{"formula": "YMnOsO₆", "sg": "P312", "xc": "r²SCAN+U", "calculated lowest direct bandgap [eV]": 1.42}
{"formula": "Rb₂Fe₅O₈", "sg": "C2", "xc": "r2SCAN", "maximum local magnetic moment [μ_B]": 3.53, "saturation magnetization [T]": 0.19, "magnetic energy difference ΔE = E_other − E_FM (lowest-energy other order) [meV per magnetic atom]": -250.3}
{"formula": "KTaSiS₅", "sg": "P1̄", "xc": "r²SCAN+rVV10", "average volume per atom [Å3/atom]": 23.4}
{"formula": "Cs₂CoCrS₄", "sg": "C2", "xc": "r²SCAN+rVV10", "average volume per atom [Å3/atom]": 28.3}
{"formula": "RbLiTe", "sg": "P6₃/mmc", "xc": "r2SCAN", "average volume per atom [Å3/atom]": 34.3}
{"formula": "cubic cesium cadmium chloride", "sg": "Pm3̄m", "xc": "HSE06", "calculated E_g [eV]": 3.18, "experimental value": "CsCdCl3 (P63/mmc): optical gap = 4.75 eV (optical absorption)"}
{"formula": "Ir2BeZn", "sg": "P4/mmm", "xc": "r2SCAN", "calculated E_g [eV]": 0.00}
{"formula": "CsSrBr₃ (cesium strontium bromide)", "sg": "Pnma", "xc": "r²SCAN+rVV10", "theoretical density [g/cc]": 3.84, "cohesive energy per atom [eV per atom]": 3.72}
{"formula": "NaAcTc₂O₆", "sg": "Cmcm", "xc": "r²SCAN+rVV10", "magnetization M [μB per atom]": 0.00}
{"formula": "MnOF", "sg": "Pmn21", "xc": "r²SCAN+U", "theoretical density [g/cc]": 4.53, "ΔE vs. competing phases [meV/atom]": 70, "density of states at the Fermi energy [per eV per atom]": 0.24}
{"formula": "CaPbF₆ (calcium hexafluoroplumbate)", "sg": "Fm3̄m", "xc": "HSE06", "calculated E_g [eV]": 6.04}
{"formula": "NaCuTe", "sg": "P4/nmm", "xc": "HSE06", "calculated E_g [eV]": 1.68}